1. Al2AsSb (P-4m2): GGA-PBEsol directionally averaged hole effective mass (harmonic mean) 0.185 m_0, Hill shear modulus 33.58 GPa, modulus of elasticity (Hill average) 85.29 GPa, c11 113.1 GPa, c12 26.14 GPa
2. CdSeTeZn (R3m): PET-MAD-S 1.6 (machine-learned potential) frequency of the lowest Γ-point optical mode (negative values denote imaginary frequencies) 40.57 cm-1
3. CClGa (P-3m1): rev-vdW-DF2 theoretical density 4.192 g/cm^3, average nearest-neighbor distance 2.014 Å, lattice parameter a 3.316 Å, cell length c 9.752 Å, mean bond length between the Cl site and its 3 nearest neighbours 2.546 Å
4. PbSSeSn (R3m): GGA-PBE (remark: doubtful: the gap is so narrow that the bands may be crossed or inverted) computed E_g^dir 0.140 eV
5. K2AuAs (potassium gold arsenide) (Cmcm): GGA-PBEsol (remark: doubtful) static k value 13
6. tetragonal PbTiO3 (P4mm), -1.6% biaxial strain in the (110) plane: GGA-PBEsol directionally averaged hole effective mass (harmonic mean) 0.457 m_0, energy relative to the unstrained structure 4.141 meV/atom, avg. in-plane stress (+ = tension) -3.271 GPa
7. InBSb2 (P-4m2), +3% uniaxial strain along [001]: r²SCAN energy relative to the unstrained structure 6.384 meV/atom, σ (uniaxial, tension positive) 2.623 GPa
8. AuAlSe2 (gold aluminum selenide) (R3m): GGA-PBEsol theoretical density 6.377 g/cm^3, average nearest-neighbor distance 2.438 Å, lattice parameter a 4.208 Å, cell length c 19.45 Å, mean bond length between the Se site and its 4 nearest neighbours 2.547 Å
9. HfPtSi2 (hafnium platinum silicide) (Pmma): GGA-PBE formation energy from the elements -0.6 eV atom⁻¹
10. zinc-blende ClCu, started as zinc blende: CHGNet 0.3.0 (machine-learned potential) atomic volume 20 Å3/atom [expt.: volume = 19.90 Å³/atom (diffraction)]
11. PtSTe (R3m): r2SCAN+rVV10 (remark: doubtful: it includes the strain energy of another functional's geometry) formation energy from the elements 0.0 eV atom⁻¹
12. Cs3MnZn2F9 (P63/mmc): PBE+U formation energy from the elements -2.9 eV atom⁻¹
13. PdNiSn2 (Pmn21): MACE-MPA-0 (machine-learned potential) atomic volume 19 Å3/atom
14. C2CrN2Nb3 (Cm): GGA-PBEsol atomic volume 10 Å3/atom
15. WMo3N4 (C2/m), -0.75% biaxial strain in the (001) plane: PET-OMAD-S (machine-learned potential) atomic volume 10 Å3/atom
16. As2Se3, two-dimensional crystal: DFT-LDA valence band maximum below the vacuum level 5.4 eV
17. V2CoIrSi8 (vanadium cobalt iridium silicide) (R3m): PW91 (remark: doubtful: it includes the strain energy of another functional's geometry) formation energy from the elements -0.2 eV atom⁻¹
18. LiAl5S8 (lithium aluminum sulfide) (F-43m): PET-OMat-S+D3(BJ) (machine-learned potential) formation energy from the elements -1.3 eV atom⁻¹
19. CsCdBr3 (P63/mmc), +5.4% shear strain between [11-20] and [1-100]: GGA-PBEsol (remark: without LO-TO splitting) maximum zone-center phonon frequency (no LO-TO splitting) 184 cm-1
20. Sc2AlIn3N6 (scandium aluminum indium nitride) (P1), +1.5% biaxial strain in the (010) plane: GGA-PBE atomic volume 15 Å3/atom
21. GeO8Si3 (C2): GGA-PBEsol average electron effective mass 0.59 m_0
22. Ta-Mo compound Ta3Mo2 (Fmmm): SevenNet-l3i5 (machine-learned potential) frequency of the lowest Γ-point optical mode (negative values denote imaginary frequencies) 50.02 cm-1
23. Cd4HgS5 (cadmium mercury sulfide) (Imm2), +3% biaxial strain in the (001) plane, other dimensions held: Stillinger-Weber (force field) frequency of the lowest Γ-point optical mode (negative values denote imaginary frequencies) 65.02 cm-1
24. Co-Pt-Ni compound CoPt2Ni (P3m1), +3% biaxial strain in the (0001) plane: PET-OMat-S (machine-learned potential) atomic volume 14 Å3/atom
25. D019 AlTi3, -2.25% biaxial strain in the (0001) plane, other dimensions held: r²SCAN computed band-gap energy 0.0 eV [expt.: unstrained AlTi3 (P63/mmc): band gap = 0 eV (metallic, no gap)]
26. STeW (R3m): r2SCAN+rVV10 frequency of the lowest Γ-point optical mode (negative values denote imaginary frequencies) 156.4 cm-1
27. CGe4Si4Sn (R3m): r²SCAN density of states within about 0.2 eV of the Fermi energy 0.099 states/eV per atom
28. Sn3SiC4 (P-43m), +1.6% biaxial strain in the (001) plane: DFT-LDA theoretical density 6.295 g/cm^3, average nearest-neighbor distance 2.015 Å, shortest center-to-vertex distance in the Sn coordination polyhedron 2.163 Å, longest Sn bond length in the first coordination shell 2.167 Å, strain perpendicular to the (001) plane -1.477 %
29. ZrSnS4 (zirconium tin sulfide), two-dimensional crystal, +3% uniaxial strain in its plane, at right angles to a shortest lattice vector: PET-MAD-S 1.6+D3(BJ) (machine-learned potential) energy relative to the unstrained structure 6.181 meV/atom, in-plane uniaxial stress (+ tensile, − compressive) 1.708 N/m
30. InAlO3 (indium aluminum oxide) (R3c), +1.5% biaxial strain in the (0001) plane: GGA-PBE computed band-gap energy 2.1 eV
31. BiNbC2 (P3m1): rev-vdW-DF2 density of states within about 0.4 eV of the Fermi energy 0.357 states/eV per atom
32. BeLa2Sb2Te (P-6m2), at 6 GPa: r²SCAN lattice parameter a 4.492 Å, cell length c 11.73 Å, theoretical density 5.332 g/cm^3, average nearest-neighbor distance 2.666 Å, shortest center-to-vertex distance in the Te coordination polyhedron 3.321 Å, longest Te bond length in the first coordination shell 3.321 Å